First-principles data

| Formula | Symmetry | System | Theory | Remark | Result | experiment |
|---|---|---|---|---|---|---|
| Zn₅S₄Se | R3m | - | PBEsol | - | lowest zone-centre optic mode frequency (negative when imaginary) 43.07 1/cm; mean high-frequency relative permittivity 6.356; mean long-wavelength refractive index 2.521; birefringence (ne − no) -0.006 | - |
| KAuBr₂ | R3̄m | - | PET-OMat-S+D3(BJ) (machine-learned potential) | doubtful: it relaxed to a cell whose proportions differ from the given one's by over 8% | mean atomic volume 42.9 Å³ per atom | - |
| D022 TaAl₃ | I4/mmm | -1% biaxial strain in the (100) plane | PET-OMat-S (machine-learned potential) | - | ΔE vs. the undeformed cell 2.355 meV atom⁻¹; average in-plane normal stress (+ tensile, − compressive) -2.443 GPa | - |
| TiCo₂Al₃ | P4/mmm | - | r2SCAN | - | ρab (phonon-limited, 300 K) 13.43 uOhm cm; phonon-limited resistivity along the c axis at room temperature 15.46 uOhm cm; electron-phonon interaction constant lambda 0.190; electron mean free path (EMFP) at room temperature 14.11 nm | - |
| Sc₄PAs₃ | Cmmm | - | PET-OMat-S (machine-learned potential) | without LO-TO splitting | maximum zone-center phonon frequency (no LO-TO splitting) 287 1/cm | - |
| LaGaSe2 | Pmn21 | - | PBEsol | doubtful | me* 0.53 m_e | - |
| Sc₂CuAl₃ | Cm | - | r2SCAN | - | electron-phonon resistivity at 300 K 34.6 uOhm cm | - |
| ZrTi2CuIn2 | I4/mmm | - | PBEsol+DMFT | - | maximum dynamically screened moment of a d shell in the paramagnetic state 0.429 μB; largest unscreened (instantaneous) d-shell local moment 1.713 μB; effective mass enhancement 1.308 | - |
| CaF2 | Fm-3m | -2.25% uniaxial strain along [111] | HSE06 | - | calculated smallest direct gap 9.711 eV | unstrained CaF2 (Fm-3m): smallest direct gap 12.1 eV (far-UV reflectance) |
| Ga₃AlP₃Sb | Amm2 | - | r2SCAN | - | mean atomic volume 22.3 Å³ per atom | - |
| BeCd₅Te₆ | R3 | - | WC | doubtful: it includes the strain energy of another functional's geometry | E_f -0.34 eV atom⁻¹ | - |
| LiNbF₆ | C2/m | - | PBEsol | - | elastic Debye temperature θD 269.5 K | - |
| Zn₂SnSe₄ | I4̄ | - | DD-RSH-CAM | - | calculated smallest direct gap 2.053 eV | - |
| AcInTe₂ | P2₁/m | - | r2SCAN | - | lowest zone-centre optic mode frequency (negative when imaginary) 42.77 1/cm; mean high-frequency relative permittivity 11.69; mean long-wavelength refractive index 3.419 | - |
| MgIn₂Sc₃Cu₆ | Immm | - | PET-OMat-S (machine-learned potential) | - | aggregate shear-wave velocity VS 2.542 km s⁻¹; elastic Debye temperature θD 332.7 K | - |
| Ti4Ta4CrMo | P-1 | - | optPBE-vdW | - | mean atomic volume 16.9 Å³ per atom | - |